We ran DFT-r2SCAN on hexagonal CsTi₂TaS₆ (P6̄c2) and found that its magnetization M is 0.0 μ_B/atom. We ran DFT-r2SCAN on ZrRhGe2 (Pbam) and found that its cell volume per atom is 16 Å^3/atom. As measured, ZrRhGe2 (Pbam) has a volume of 16.56 Å³/atom (diffraction). When the (114) surface of K2HfO3 (Immm) is calculated with r2SCAN+rVV10, the surface energy per unit area is 0.5 J/m^2. When rhombohedral Yb₆Nb₁₃C₁₈ (R3̄) is calculated with DFT (LDA), the incompressibility is 255 GPa.